Simulation summary

KMn2AsTe (space group I4mm) was studied in r2SCAN, where its enthalpy of formation equals -0.77 eV atom⁻¹. Within r2SCAN+U, V7K3O16 (space group Cm) is found to have an enthalpy of formation of -2.41 eV atom⁻¹. Within r2SCAN+U, UMnSr2O6 (space group P21/c) is found to have a volume per atom of 14.3 Å3/atom. Within r2SCAN+U, MnO2H (space group Pc) is found to have a largest atom-resolved magnetic moment of 3.40 Bohr magnetons, a μ_0M_s of 1.39 T and an energy change from FM to the most stable non-FM ordering of 7.8 meV per magnetic atom. Within r2SCAN, Cu2KAs4 (space group Fddd) is found to have a volume per atom of 21.7 Å3/atom. Cu2TlBr3 (space group Cmcm) was studied in HSEsol, where its net magnetic moment μ equals 0.00 μB/atom. PtCuLaSrO6 (space group R3) was studied in r2SCAN, where its theoretical Eg^dir equals 0.33 eV. V3O5 (space group Cmc21) was studied in HSE06, where its bandgap calculated with the HSE06 hybrid functional equals 1.71 eV. In the lab, V3O5 (P2/c) shows an optical gap of 0.62 eV (298 K). HfTa4C4N (space group I4/m) was studied in r2SCAN, where its density equals 14.22 g/cc, its ΔE vs. competing phases equals 27 meV atom⁻¹, its cohesion energy equals 8.25 eV atom⁻¹ and its density of states at the Fermi level equals 0.31 per eV per atom. WF3 (space group Pm-3m) was studied in HSE06, where its enthalpy of formation equals -2.13 eV atom⁻¹. SrB4O7 (space group C2) was studied in r2SCAN, where its enthalpy of formation equals -2.81 eV atom⁻¹. Measurements on SrB4O7 (orthorhombic, Pmn21) find a formation enthalpy of -3332.6 kJ/mol, or -2.8783 eV/atom (298 K). Within r2SCAN, RbMnF4 (space group P21/c) is found to have a volume per atom of 15.3 Å3/atom. Within PET-OMat, quasi-harmonic to first order (on a structure that the potential relaxed and DFT didn't), VInF6 (space group Imma) is found to have a mean linear thermal expansivity at 300 K calculated with a machine-learned force field (MLFF) of 0.2 10⁻⁶/K, an average linear CTE (300–1000 K, MLIP) of 1.8 10⁻⁶/K, a MLIP-predicted mode-averaged Gruneisen parameter at T = 300 K of 0.02, a linear thermal expansion coefficient along the a axis at 300 K from a machine-learning potential of -1.5 10⁻⁶/K, a coefficient of thermal expansion in the b direction at 300 K calculated with a machine learning interatomic potential of 0.8 10⁻⁶/K and an axial thermal expansivity (1/c)(dc/dT) at 300 K from an ML potential of 1.4 10⁻⁶/K. TlAu2C3N3 (space group R3m) was studied in r2SCAN, where its net magnetic moment μ equals 0.00 μB/atom. Pb3Zr5 (space group P63/mcm) was studied in r2SCAN, where its enthalpy of formation equals -0.38 eV atom⁻¹. Experimentally, it has a formation enthalpy of -404.8 kJ/mol (high-temperature direct synthesis calorimetry). Sm2CrO6 (space group C2/c) was studied in PBE (remark: 4f moments left out), where its net magnetic moment μ equals 0.00 μB/atom.